First-principles data

According to hybrid DFT (HSE06), iron thiophosphate (space group C2/m) (remark: not the ground state; doubtful: the step to a band edge, which was taken from another method's bands, may not hold here) has a calculated Eg of 2.7 eV.

According to GW (G0W0 from PBEsol), Cs₂Ge₂Br₃I₃ (space group Cm) has a calculated Eg of 0.9 eV.

At the DFT (PBEsol) level, Mg4WSiO8 (space group P3m1) (on the lattice of Mg4GeSiO8) shows a calculated Eg of 0.0 eV.

According to PW91, ordered In₀.₅Ga₀.₅N (space group P3m1) has a calculated Eg of 0.2 eV. In experiments on In0.5Ga0.5N (alloy, wurtzite, P63mc), the band gap is 1.75 eV (film, 295 K, optical absorption).

At the PW91 level, Ti₂ZrBa₃O₉ (space group Cmm2) (under an applied pressure of 5 GPa) shows a calculated Eg of 2.1 eV.

According to revTPSS, Ru2CoNiAl4 (space group R-3m) has a calculated Eg of 0.0 eV.

At the GW (G0W0 from PBE) level, bismuth oxyselenide (space group I4/mmm) ([001] axis strained uniaxially by -0.8%) shows a calculated Eg of 1.1 eV.

According to revPBE, aluminium nitride has a calculated Eg of 4.2 eV. Experimentally, AlN (P63mc) has a band gap of 6.2 eV (2H, direct).